Y3NiZn2Al3 in P-62m, -2% uniaxial strain parallel to [0001]
functional: vdW-DF3-opt1
mean atomic volume: 19.0 Å³ per atom

ordered NiSi0.5Ge0.5 in Fm-3m, at 12 GPa
functional: SCAN
mean atomic volume: 11.0 Å³ per atom

PdAg2Sn4 in C2/m
functional: PET-OMat-S (machine-learned potential)
mean atomic volume: 23.2 Å³ per atom

monoclinic Cu2GeS3
functional: MS0
theoretical band gap Eg: 0.40 eV
experiment: band gap 1.59 eV (exciton photoluminescence)

ordered GaTe0.5S0.5 in P-3m1, -0.8% uniaxial strain parallel to [1-100]
functional: HSE06+D3
theoretical band gap Eg: 0.67 eV

NiIn5 in I4/mcm
functional: DFT (PBEsol)
average DOS within approximately ±0.4 eV of the Fermi level: 0.364 states/eV per atom
energy relative to the Pmma phase: 17.17 meV atom⁻¹

Ga4BN4As in R3m, at 4 GPa
functional: MS1
average DOS within approximately ±0.2 eV of the Fermi level: 0.121 states/eV per atom

CsKGe2H6 in Pm
functional: DFT (r2SCAN)
enthalpy of formation: -0.19 eV per atom